1. Cu₄Ga₃AlSe₈ (space group P1): HSE06 calculated widest gap near the Fermi level 1.571 eV, calculated gap between filled and empty levels 1.571 eV
2. Al₄B₃As₇ (space group Imm2), Zn atom occupying a B lattice site (site 2 of 2), 1 out of 6: HSE06 calculated widest gap near the Fermi level 1.069 eV, calculated gap between filled and empty levels 0.000 eV
3. 4H-SnS₂ (space group P6₃mc), B atom occupying a Sn lattice site, 1 out of 8: HSE06 calculated widest gap near the Fermi level 0.591 eV, calculated gap between filled and empty levels 0.000 eV, net spin moment of the cell 1 μB, largest spin moment on one atom 0.227 μB; vs expt.: undoped SnS2 (4-layer polytype, P63mc): band gap = 2.22 eV (optical absorption)
4. CsScS₂ (space group R3̄m), Ti atom occupying a Sc lattice site, 1 out of 7: r²SCAN+rVV10 calculated widest gap near the Fermi level 1.304 eV, calculated gap between filled and empty levels 0.528 eV
5. YSc₄In₃N₈ (space group Pm), O atom occupying a N lattice site (site 5 of 8), 1 out of 16: PBEsol calculated widest gap near the Fermi level 1.222 eV, calculated gap between filled and empty levels 0.000 eV
6. W₄STe₇ (space group Pm), Sb atom occupying a Te lattice site (site 6 of 7), 1 out of 14: r²SCAN+rVV10 calculated widest gap near the Fermi level 0.560 eV, calculated gap between filled and empty levels 0.000 eV
7. BaWO₄ (space group C2/c), Ir atom occupying a W lattice site, 1 out of 4: PBEsol (remark: doubtful) calculated widest gap near the Fermi level 1.808 eV
8. tetragonal LaVO₄ (space group I4₁/amd): DD-r²SCANH calculated widest gap near the Fermi level 5.676 eV, calculated gap between filled and empty levels 5.676 eV; vs expt.: LaVO4 (monoclinic monazite, P21/c): band gap = 3.5 eV (powder)
9. wolframite-type InVO4 (space group P2/c), Ge substituting for In, 1 in 4: HSE06 calculated widest gap near the Fermi level 2.688 eV, calculated gap between filled and empty levels 2.688 eV, net spin moment of the cell 1 μB, largest spin moment on one atom 0.833 μB
10. Mo₃S₃Se₂Te (space group P1), neutral interstitial O, supercell of 36 atoms: HISS calculated widest gap near the Fermi level 1.429 eV, calculated gap between filled and empty levels 1.429 eV
11. KCrC₄H₄O₁₀ (space group C2/m): HSE06 calculated widest gap near the Fermi level 4.912 eV, calculated gap between filled and empty levels 4.912 eV, largest spin moment on one atom 2.873 μB
12. beta-Ge₃N₄ (space group P6₃/m), Ru atom occupying a Ge lattice site, 1 out of 12: HSE06 calculated widest gap near the Fermi level 2.108 eV, calculated gap between filled and empty levels 2.108 eV
13. Sr2SnO4 (space group Cmce), Cu substituting for Sn, 1 in 4: PBEsol calculated widest gap near the Fermi level 2.409 eV, calculated gap between filled and empty levels 0.000 eV; vs expt.: undoped Sr2SnO4 (Cmce): optical gap = 4.6 eV (roughly, at an unstated temperature, by optical absorption)
14. K₂H₂AlOF₅ (space group Cmcm), Co atom occupying an Al lattice site, 1 out of 4: DD-PBE0 calculated widest gap near the Fermi level 9.025 eV, calculated gap between filled and empty levels 9.025 eV, net spin moment of the cell 4 μB, largest spin moment on one atom 3.466 μB
15. CaZr2TeO8 (space group Cmmm), P substituting for O (next to 1 Ca, 1 O and 2 Zr), 6.25% P: r²SCAN calculated widest gap near the Fermi level 0.793 eV, calculated gap between filled and empty levels 0.793 eV
16. SrMg₂N₂ (space group P4mm), Cu atom occupying a Mg lattice site, x_Cu = 12.5%: r²SCAN calculated widest gap near the Fermi level 0.685 eV, calculated gap between filled and empty levels 0.106 eV